Simulation summary

Crystal  Space group  System  Theory  Remark  Result  measured
Al₅Co₂Hf  I4/mmm, no. 139  -  N12  -  average DOS within approximately ±0.2 eV of the Fermi level 0.474 states/eV per atom  -
AgNiSn₂  P2₁/m, no. 11  -1.5% uniaxial strain along [010]  DFT-HSE06  -  average DOS within approximately ±0.2 eV of the Fermi level 0.294 states/eV per atom; elastic strain energy 0.682 meV/atom; σ_uniaxial (tensile > 0) -0.440 GPa  -
Ag₃Nb₄  P6/mmm, no. 191  on the lattice of Nb4Cu3  r2SCAN+D3(BJ)-ATM  -  average DOS within approximately ±0.2 eV of the Fermi level 0.813 states/eV per atom  -
AuAg2Sn4  C2/m  -  vdW-DF2  -  average DOS within approximately ±0.2 eV of the Fermi level 0.391 states/eV per atom  -
RuCoCuAl  P4mm  +6.75% shear strain between [001] and [110]  DFT-HSE06  doubtful: the run may have ended in a false, metastable or unconverged electronic or spin state  average DOS within approximately ±0.2 eV of the Fermi level 0.334 states/eV per atom; near-EF spin polarization -41.18 %; highest spin moment of any atom 1.758 Bohr magnetons  -
Ag₄Pd₅  I4/mmm, no. 139  -  WC  -  average DOS within approximately ±0.2 eV of the Fermi level 0.562 states/eV per atom  -
HfN  P63/mmc  started as NiAs type  revTPSS  -  average DOS within approximately ±0.2 eV of the Fermi level 0.391 states/eV per atom; ⟨vF⟩ 4.851 10⁵ m/s; relative energy vs. the P63/mmc polymorph 354.6 meV/atom  -
AlGa  R3̄m, no. 166  -0.5% biaxial strain in the (0001) plane  DFT (LDA)  -  average DOS within approximately ±0.2 eV of the Fermi level 0.397 states/eV per atom; ⟨vF⟩ 14.07 10⁵ m/s  -
NbO  Pm3̄m, no. 221  +2.25% shear strain between [001] and [110]  SCAN  -  average DOS within approximately ±0.2 eV of the Fermi level 0.327 states/eV per atom; elastic strain energy 2.279 meV/atom; shear component of the stress tensor 2.642 GPa  -
In₂SnZr₅  I4/mmm, no. 139  -  TM  -  average DOS within approximately ±0.2 eV of the Fermi level 0.877 states/eV per atom  -
CaPdSn₂  Cmcm, no. 63  at 6 GPa  r2SCAN-L  -  average DOS within approximately ±0.2 eV of the Fermi level 0.328 states/eV per atom  -
AlCuZr₄  P4/mmm, no. 123  -  r2SCAN-L  -  average DOS within approximately ±0.2 eV of the Fermi level 0.846 states/eV per atom  -
CoIr₂Mo  Cmcm, no. 63  -  DFT-r2SCAN  -  average DOS within approximately ±0.2 eV of the Fermi level 0.831 states/eV per atom  -
GeSeU  I4/mmm, no. 139  -  DFT-HSE06  -  average DOS within approximately ±0.2 eV of the Fermi level 0.184 states/eV per atom; near-EF spin polarization 10.31 %; highest spin moment of any atom 1.941 Bohr magnetons  ordered moment 0.3 μB (UGeTe type, for U)
HfPd₈  I4/mmm, no. 139  +3% uniaxial strain along [001]  DFT-PBEsol  -  average DOS within approximately ±0.2 eV of the Fermi level 0.973 states/eV per atom; elastic strain energy 4.934 meV/atom; σ_uniaxial (tensile > 0) 3.358 GPa  -
Ag₂HgSe₃SiTe  Cm, no. 8  +1.5% biaxial strain in the (010) plane, other dimensions held  DFT-PBEsol  -  average DOS within approximately ±0.2 eV of the Fermi level 0.070 states/eV per atom; elastic strain energy 4.120 meV/atom; average in-plane stress (tensile positive) 1.663 GPa  -
VWZn  P3m1, no. 156  -  DFT-PBEsol  -  average DOS within approximately ±0.2 eV of the Fermi level 0.771 states/eV per atom; ⟨vF⟩ 2.959 10⁵ m/s  -
AgLaNZr  Cmcm, no. 63  -2% biaxial strain in the (100) plane  DFT-PBEsol  -  average DOS within approximately ±0.2 eV of the Fermi level 0.679 states/eV per atom; elastic strain energy 10.67 meV/atom; average in-plane stress (tensile positive) -4.382 GPa  -
MnRh2Ga  Fm-3m  -  DFT-HSE06  -  average DOS within approximately ±0.2 eV of the Fermi level 0.252 states/eV per atom; near-EF spin polarization 6.41 %; highest spin moment of any atom 4.157 Bohr magnetons  -
CoP₂W  P6₃/mmc, no. 194  -  DFT-HSE06  -  average DOS within approximately ±0.2 eV of the Fermi level 0.339 states/eV per atom  -
Sr4AuZn3  Pmm2  -3% biaxial strain in the (001) plane, other dimensions held  AM05  -  average DOS within approximately ±0.2 eV of the Fermi level 0.752 states/eV per atom  -
Ag₂Au₄Y  I4/mmm, no. 139  +2% biaxial strain in the (001) plane, other dimensions held  DFT-PBEsol  -  average DOS within approximately ±0.2 eV of the Fermi level 0.518 states/eV per atom; elastic strain energy 12.10 meV/atom; average in-plane stress (tensile positive) 4.987 GPa  -
AlNdSi₂  P3̄m1, no. 164  -  PBEsol+SOC  -  average DOS within approximately ±0.2 eV of the Fermi level 1.469 states/eV per atom; highest spin moment of any atom 2.992 Bohr magnetons; largest single-atom μ_orb (magnitude) 2.189 Bohr magnetons  -
LaNi  Cmcm, no. 63  -1% biaxial strain in the (001) plane  DFT-PBEsol  -  average DOS within approximately ±0.2 eV of the Fermi level 0.814 states/eV per atom; ⟨vF⟩ 4.027 10⁵ m/s; elastic strain energy 0.816 meV/atom; average in-plane stress (tensile positive) -0.536 GPa  -
AlB₂Mn₂ MAB phase  Cmmm, no. 65  -  DFT-r2SCAN  -  average DOS within approximately ±0.2 eV of the Fermi level 0.319 states/eV per atom; near-EF spin polarization 52.75 %; highest spin moment of any atom 0.512 Bohr magnetons  ordered moment 0.71 μB (for Mn, at 1.6 K, by neutron diffraction)
BaBi₂Pd  Cmcm, no. 63  -  optPBE-vdW  -  average DOS within approximately ±0.2 eV of the Fermi level 0.348 states/eV per atom  -
B₂Ru₃Yb  P6/mmm, no. 191  -  PBEsol+SOC  -  average DOS within approximately ±0.2 eV of the Fermi level 1.002 states/eV per atom  -
Co₃Nb₄  P6/mmm, no. 191  -  DFT (LDA)  -  average DOS within approximately ±0.2 eV of the Fermi level 0.931 states/eV per atom  -
AlMgPt₂  P4/mmm, no. 123  +1% uniaxial strain along [001], other dimensions held  LAK  -  average DOS within approximately ±0.2 eV of the Fermi level 0.258 states/eV per atom; ⟨vF⟩ 8.082 10⁵ m/s  -
rock-salt HgSe  -  at 1.5 GPa  rSCAN  -  average DOS within approximately ±0.2 eV of the Fermi level 0.472 states/eV per atom; ⟨vF⟩ 6.082 10⁵ m/s  -
PdInF6  P-1  -2.4% uniaxial strain along [100]  DFT-r2SCAN  doubtful: the average over energy may be far from the value at the Fermi level itself, and can even change the other way  average DOS within approximately ±0.2 eV of the Fermi level 0.595 states/eV per atom  -
AuCu₃DyPd  R3m, no. 160  -  GAM  doubtful  average DOS within approximately ±0.2 eV of the Fermi level 1.831 states/eV per atom  -